According to PET-OMat-S (machine-learned potential), monoclinic NaOH (-1% uniaxial strain along [100]) has a cell volume per atom of 11 Å3/atom. Experimentally, unstrained NaOH (P21/m) has a volume of 10.98 Å³/atom (diffraction).

According to PBE+U, B1 Ba1 O5 V1 (P3_221, No. 154) has a cell volume per atom of 15 Å3/atom.

At the PBE level, orthorhombic MgGeN2 (Pna21) (-2.25% biaxial strain in the (001) plane) shows a cell volume per atom of 12 Å3/atom.

According to rigid-ion Morse (force field), cubic spinel Zn2GeO4 (Fd-3m, No. 227) has a cell volume per atom of 10 Å3/atom. As measured, Zn2GeO4 (R-3) has a volume of 13.41 Å³/atom (diffraction).

According to LAK, Na1 Sb1 Te2 (P3m1, No. 156) has a cell volume per atom of 42 Å3/atom.

At the PET-OMat-S (machine-learned potential) level, Cu1 F1 I2 V1 (P2/m, No. 10) shows a cell volume per atom of 25 Å3/atom.

According to PBEsol, Bi1 O6 Sc2 Ti1 (R3, No. 146) (+0.8% biaxial strain in the (11-20) plane) has a cell volume per atom of 12 Å3/atom.

At the r2SCAN level, CeO (Fm-3m) shows a cell volume per atom of 15 Å3/atom.

At the PET-OMAD-S (machine-learned potential) level, Cd1 Zr2 (I4/mmm, No. 139) shows a cell volume per atom of 21 Å3/atom.

According to LDA, CoNiAl2 (P4/mmm) has a cell volume per atom of 11 Å3/atom.

According to optB86b-vdW, PtCuOSe (R3m) has a cell volume per atom of 14 Å3/atom.

At the r2SCAN level, marcasite-type FeP2 (Pnnm) shows a cell volume per atom of 13 Å3/atom.